With HSE06+D3, we obtain for PtSeS (Pm) (Pm order with 50% unlike pairs) a density of 8.290 g/cm³, a mean distance to the nearest neighbour of 2.412 Å, a lattice constant a of 6.248 Å, a lattice constant b of 3.606 Å, a lattice constant c of 11.09 Å and a β of the conventional cell of 101.0 °.

With LDA, we obtain for C6H22Br4N2Sn (P-1, no. 2) (pressure: 3 GPa) a mean electron effective mass of 1.01 m_e.

With PBEsol, we obtain for InGa4PAs4 (R3m) a formation energy of -0.3 eV/atom.

Calculations on Hf2Mo2C3 (R-3m, no. 166) with PET-OMat-S (machine-learned potential) yield a volume of 13 Å³/atom.

In the lab, unstrained CsH5P2O8 (P-1) shows a volume of 12.22 Å³/atom (diffraction). With r²SCAN, we obtain for CsH5P2O8 (P-1) (+1.5% biaxial strain in the (100) plane) a volume of 12 Å³/atom.

With r2SCAN+D3(BJ), we obtain for LuSe5 (Cmcm, no. 63) a theoretical band gap of 0.0 eV.

Calculations on Ba2MgSeO6 (Fm-3m, no. 225) with revTPSS yield an onset of strong absorption (10 per μm) of 5.634 eV, a reflectance at 589 nm of 14.53 %, a refractive index at 589 nm of 2.208, an extinction coefficient at 589 nm of 0.204, a refractive index at 193 nm of 2.427 and an extinction coefficient at 193 nm of 0.451.

With LDA, we obtain for La2Ir4GaPb3 (P-4m2, no. 115) a volume of 21 Å³/atom.

Calculations on C4H6AuF6N2P (Pa-3, no. 205) (uniaxial strain ∥ [110]: +2%) with HISS+SOC (remark: doubtful: the cells may differ in a second way, such as a distortion that only some of them made, so their differences needn't come from the stated change) yield a theoretical band gap of 6.1 eV.

Calculations on Pd3Pt2Fe3 (R-3m, no. 166) (keeping the Co3Pt2Fe3 lattice) with PBEsol yield a density of states within about 0.2 eV of the Fermi level of 0.842 states/eV per atom, a spin polarisation near the Fermi level of -18.46 % and a largest spin moment on one atom of 2.812 μB.

Calculations on Ni7Cu2 (C2/m, no. 12) with PBEsol+SOC yield a density of states within about 0.2 eV of the Fermi level of 1.504 states/eV per atom, a largest spin moment on one atom of 0.523 μB and a largest orbital moment on one atom, in size of 0.049 μB.

With rev-vdW-DF2, we obtain for LiO2I (P4_2/ncm, no. 138) (remark: without LO-TO splitting) a highest zone-center phonon frequency of 628 cm-1.

With PBEsol, we obtain for Ca2CdCuO4 (Cmmm, no. 65) (remark: doubtful: two programs disagree under PBEsol) an extinction coefficient at 589 nm of 1.105.

With r²SCAN, we obtain for Hf5RhRu4 (P4/mmm) (-2% biaxial strain in the (001) plane) a mean in-plane stress, positive in tension of -7.982 GPa.

With HSE06, we obtain for HfTaV2O6 (R3, no. 146) (pressure: 10 GPa) a theoretical band gap of 0.0 eV.

Calculations on FrRb2TaTe4 (P-42c, no. 112) (P222 atomic arrangement with 33% mixed pairs) with r2SCAN+rVV10 (remark: doubtful: it includes the strain energy of another functional's geometry) yield an energy relative to the I-42m order of 5.027 meV/atom.

Calculations on Cd4GeSiO8 (P2/m, no. 10) (ε_biax = +0.8% in the (010) plane) with rev-vdW-DF2 yield a hole mass (harmonic mean over directions) of 2.392 m_e, an energy relative to the unstrained cell of 1.556 meV/atom and a mean in-plane stress, positive in tension of 2.600 GPa.

Calculations on K2NiF4-type dibarium stannate (uniaxial strain ∥ [110]: +2%) with LDA yield an onset of strong absorption (10 per μm) of 3.892 eV, a reflectance at 589 nm of 14.49 %, a refractive index at 589 nm of 2.229, an extinction coefficient at 589 nm of 0.000, a refractive index at 193 nm of 2.240 and an extinction coefficient at 193 nm of 1.049.

With rev-vdW-DF2, we obtain for L12 TaIr3 (Pm-3m, no. 221) a theoretical band gap of 0.0 eV.

Calculations on Ir5Pt3Ni2 (Cm) (Cm order with 55% unlike pairs) with PET-OMat-S (machine-learned potential) yield an energy relative to the Cm order with 52% unlike pairs of 15.01 meV/atom.

With LDA, we obtain for CePt2Zn3 (P6/mmm, no. 191) a density of states within about 0.2 eV of the Fermi level of 1.487 states/eV per atom, a spin polarisation near the Fermi level of 49.62 % and a largest spin moment on one atom of 0.440 μB.

With r²SCAN, we obtain for Zr8Ir5RhNi2 (Cm, no. 8) a density of states within about 0.4 eV of the Fermi level of 0.673 states/eV per atom.

Measurements on C16H10HgN4O2 (P-1) at ambient pressure find a volume of 10.44 Å³/atom (85 K, diffraction). Calculations on C16H10HgN4O2 (P-1, no. 2) (pressure: 4 GPa) with PET-OMat-S+D3(BJ) (machine-learned potential) yield a volume of 9 Å³/atom.

With SevenNet-0 (machine-learned potential), we obtain for Ti4FeRh (P4/mmm, no. 123) a formation energy of -0.4 eV/atom.